1. TeO3 (Pnnm, #58): r²SCAN+rVV10 calculated E_gap 1.53 eV [experiment: TeO3 (VF3-type rhombohedral (phase I, beta-TeO3), R-3c): band gap 3.25 eV (powder)]
2. cubic perovskite YRh3B: r2SCAN meta-GGA calculated E_gap 0.00 eV [experiment: band gap 0 eV (a metal, no gap)]